First-principles data

We ran PBEsol on monoclinic Li₃Tl₂Br₅ (C2/m, #12) ((001) plane strained biaxially by -0.5%) and found that its mean atomic volume is 26.5 Å³ per atom. When tetragonal Y₃Au₂Si (P4/mmm, #123) is calculated with PET-MAD-S 1.6 (machine-learned potential), the lowest zone-center optical phonon frequency (negative if imaginary) is 43.63 cm^-1. When ScMnNi2 (P4/mmm) is calculated with optPBE-vdW, the DOS within ~0.4 eV of EF is 0.726 states/eV per atom, the spin polarization near EF is -59.84 % and the largest single-site spin moment (m_max) is 3.413 Bohr magnetons. When cubic Mg₂Sc₆C (Fm3̄m, #225) is calculated with PBEsol, the compression modulus is 63 GPa. When cubic V₇Cu (Im3̄m, #229) is calculated with r2SCAN-L, the DOS within ~0.2 eV of EF is 1.410 states/eV per atom. We ran HSE12s+SOC on rhombohedral HfNbC₂ (R3m, #160) and found that its mean atomic volume is 12.0 Å³ per atom. We ran r2SCAN on InAlP2 (P3m1) (at 1 GPa) (remark: without LO-TO splitting) and found that its highest optical phonon frequency at Γ is 423 cm^-1. When monoclinic Sc₂AlN₃ (C2/m, #12) is calculated with WC, the calculated bandgap is 0.26 eV. We ran HISS on tetragonal SnAuAgIn (I4̄m2, #119) and found that its lowest zone-center optical phonon frequency (negative if imaginary) is 46.32 cm^-1. When PbCdSn2S4 (P2/m) is calculated with LAK, the formation energy is -0.54 eV per atom. When tetragonal Zn₂PBr (I4̄2d, #122) (ε_[001] = -0.5%, uniaxial) is calculated with r2SCAN, the calculated bandgap is 2.34 eV. When Ti3Zn2Sn (P4/mmm) (on the lattice of Ti3Zn2Ga) is calculated with r2SCAN (remark: without LO-TO splitting), the highest optical phonon frequency at Γ is 275 cm^-1. We ran TASK on tetragonal LuScAs₂O₈ (I4̄m2, #119) (+1.5% shear deformation between [001] and [100]) and found that its calculated Eg^dir is 5.609 eV. We ran HSE06 on tetragonal LaNaOSe (P4/nmm, #129) and found that its calculated bandgap is 3.72 eV. We ran LDA on CrW2Ni9 (P-3m1) and found that its net spin moment is 0.40 μ_B/atom. When Hf2Ti2CN3 (Cmmm) is calculated with r2SCAN, the formation energy is -1.71 eV per atom. When rhombohedral PtNi (R3̄m, #166) ((112̄0) plane strained biaxially by +0.5%) is calculated with LDA, the DOS within ~0.2 eV of EF is 1.659 states/eV per atom, the average vF is 3.099 10⁵ m/s, the spin polarization near EF is -60.81 %, the largest single-site spin moment (m_max) is 0.741 Bohr magnetons, the total energy per atom referenced to zero strain is 0.912 meV per atom and the average in-plane normal stress (+ tensile, − compressive) is 2.222 GPa. In experiments on unstrained Ni0.5Pt0.5 (alloy, Fm-3m), the ordered moment is 0.28 μB (for Ni, magnetic diffuse neutron scattering). We ran r2SCAN on hexagonal LuAuSi (P6₃/mmc, #194) and found that its density is 11.29 g cm⁻³, its average nearest-neighbor distance is 2.655 Å, its cell length a is 4.219 Å, its length of lattice vector c is 7.632 Å and its mean bond length between the Lu site and its 12 nearest neighbours is 3.094 Å. When cubic Cs₂HfBr₆ (initial space group: Fm-3m) is calculated with r2SCAN (remark: without LO-TO splitting), the highest optical phonon frequency at Γ is 200 cm^-1. When AgAl3 (Pmmn) is calculated with EAM (force field), the mean atomic volume is 16.7 Å³ per atom. When Sc2GeSi2 (P4/mbm) is calculated with HSEsol (remark: doubtful), the DOS within ~0.2 eV of EF is 0.317 states/eV per atom. When half-Heusler ErPtBi is calculated with PBEsol, the DOS within ~0.2 eV of EF is 2.764 states/eV per atom, the average vF is 0.713 10⁵ m/s, the spin polarization near EF is -90.45 % and the largest single-site spin moment (m_max) is 2.603 Bohr magnetons. When tetragonal NaLiMgTe₂ (I4̄m2, #119) is calculated with HSE06, the calculated Eg^dir is 2.637 eV. We ran PBEsol on cubic Pd₂AgZn (Fm3̄m, #225) (at p = 4 GPa) (remark: without LO-TO splitting) and found that its highest optical phonon frequency at Γ is 215 cm^-1. When tetragonal MnSi₂ (P4/mmm, #123) is calculated with PBEsol, the calculated bandgap is 0.00 eV. When trigonal Pb₃Hg₃Se₅Te (P3m1, #156) is calculated with r2SCAN, the density is 6.815 g cm⁻³, the average nearest-neighbor distance is 2.783 Å, the cell length a is 4.448 Å, the length of lattice vector c is 24.83 Å and the mean bond length between the Pb site and its 4 nearest neighbours is 3.003 Å. We ran RS-DDH on Zn4InGaO7 (P63/mmc) and found that its calculated bandgap is 3.42 eV. In experiments on Zn4InGaO7 (amorphous), the optical gap is 2.85 eV (298 K, nominal target composition, film Zn content differs, Tauc plot). We ran HISS on trigonal CsYHgBr₆ (P312, #149) and found that its calculated bandgap is 3.82 eV. When trigonal CaMg₅As₄ (P3̄m1, #164) is calculated with r2SCAN (remark: without LO-TO splitting), the highest optical phonon frequency at Γ is 290 cm^-1. We ran LDA on MgIr2 (Fd-3m) and found that its calculated bandgap is 0.00 eV. When cubic LiTaIrGa (F4̄3m, #216) is calculated with PBEsol, the lowest zone-center optical phonon frequency (negative if imaginary) is 170.6 cm^-1, the mean clamped-ion dielectric constant is 20.18, the orientationally averaged refractive index in the long-wavelength limit is 4.493 and the Δn (ne − no) is 0.000. When rhombohedral Cs₃PS₃ (R3m, #160) is calculated with PBEsol, the elastic constant C33 is 48.65 GPa, the elastic constant C44 is 8.22 GPa, the VRH Poisson's ratio is 0.284, the longitudinal wave velocity of the polycrystalline aggregate is 2.566 km/s, the speed of sound (shear waves, polycrystal) is 1.410 km/s and the Debye temperature (elastic) is 146.3 K.